Calculated properties

HSE06 run on MgCd2ZnO4 [Imma, no. 74] finished: volume = 11.3 Å³ per atom
revTPSS run on gugiaite (Ca2BeSi2O7) finished: volume = 11.5 Å³ per atom; vs experiment: volume 11.50 Å³/atom (diffraction)